How well do first-principles methods describe double perovskite La2MgTiO6?

Static dielectric constant: calculated: BLYP 39.4; r2SCAN+D3 30.8; r2SCAN+U 31; PBE 36.4; r2SCANh 30.5; r2SCAN 32; PBE0 30.3; PBE+D3 32.9; HSE06 30.4; PBEsol 32.5; B3LYP 33.3; HSEsol 28.4; revPBE 39.7; LDA 30.7 | expt.: 27.6 (powder, microwave resonator); 28.4 (powder, Hakki-Coleman microwave resonator)
Volume: calculated: LDA 11.69 Å³/atom; PBEsol 12.05 Å³/atom; revPBE 12.77 Å³/atom; HSE06 12.15 Å³/atom; LAK 12.48 Å³/atom; PBE+D3 12.2 Å³/atom; SCAN 12.12 Å³/atom; CHGNet 0.3.0 (machine-learned potential) 12.51 Å³/atom; vdW-DF-cx 12.11 Å³/atom; r2SCAN 12.21 Å³/atom; vdW-DF2 13.08 Å³/atom; PBE0 12.15 Å³/atom; PBE 12.48 Å³/atom; PET-MAD-S 1.6 (machine-learned potential) 12.13 Å³/atom | expt.: 12.10 Å³/atom (diffraction)
Highest zone-center phonon (calculated without LO-TO splitting): calculated: HSE06 721 cm⁻¹; r2SCAN+U 710 cm⁻¹; r2SCAN 711 cm⁻¹ | expt.: 722.2 cm⁻¹ (powder, Raman)